Simulation summary

Compound; Symmetry; Case; Theory; Remark; Calculated band gap [eV]; observed
Ga5N3As2; R3m; -; HSE06; -; 0.00; -
Mg3P2O8; Cmce; -; HSE06; -; 7.10; -
Co2Ni9As; P4/mmm; -2.4% biaxial strain in the (001) plane; PBEsol+DMFT; -; 0.00; -
BaIn2O4; P21/m; +0.8% biaxial strain in the (100) plane; revTPSS; -; 2.29; unstrained BaIn2O4 (monoclinic, P21/c): band gap 2.8 eV (powder, diffuse reflectance)
NiCoFe2; P4/mmm; -4.5% biaxial strain in the (110) plane; PBEsol; -; 0.00; -
wurtzite indium monoantimonide; P63mc; -1.2% uniaxial strain along [0001]; HSE06; -; 0.42; unstrained InSb (cubic, F-43m): band gap 0.18 eV (300 K)
Ag4C4N4Te3S; Pm; +4.5% biaxial strain in the (001) plane; Hartree-Fock; -; 8.46; -
Hg2CdZn2Se2Te3; P1; Cm order with 46% unlike pairs; r2SCAN0; -; 1.76; -
PtTi3Si4; Pm; -; LDA; -; 0.00; -
PbGe2SSe2; Imm2; -; SOGGA11; doubtful: it relaxed to a cell whose proportions differ from the given one's by over 8%; 0.03; -
In6K; Pm-3m; -; HSE06; -; 0.00; -
Ga2Ni2Sr; I4/mmm; -; r2SCAN+rVV10; -; 0.00; -
TaCsAs2O8; C2/m; -0.5% biaxial strain in the (010) plane; GLLB-SC; -; 5.88; -
CdCuPdLa; R3m; -; vdW-DF3-opt2; -; 0.00; -
Sn2PdBa; C2/c; -; AM05; -; 0.00; -
V2Sc; P6/mmm; -; HSE12s; -; 0.00; -
AlAu2BSe4; I-4; -; r2SCAN0; -; 2.26; -
ErSb2O4Cl; P4/mmm; -; revPBE0; -; 2.49; -
Ca2Pd3As; R-3m; -; PBEsol; -; 0.00; -
PbCd4Te5; R-3m; -; PBEsol; -; 0.00; -
SnNa4P2; R-3m; -; HSE06; -; 0.00; -
Nb3WCo2Si4; C2; -; r2SCAN; -; 0.00; -
AlAsO4; P1; -; HSE06; -; 3.54; -
NbLi3S2Se2; Cmm2; +1.6% biaxial strain in the (100) plane; PBEsol; -; 2.44; -
Ti5HfC4; P3m1; at 8 GPa; HSE06; -; 0.00; -
CdHg2ZnS4; P3m1; -; HSE03; -; 0.94; -
VWS2Se2; P3m1; -; rev-vdW-DF2; -; 0.00; -
Hg2Pb2SeTe3; P-4m2; -; LAK; -; 0.81; -
ZnCdS2; Amm2; -; HSE06; -; 0.98; -
VMoHfTe6; P3m1; -; HSE06; -; 0.00; -
K2MgCoH6; P-3m1; at 7.5 GPa; PBEsol; -; 0.00; -
La3Hg2Sn4; C2/m; -; r2SCAN+rVV10; -; 0.00; -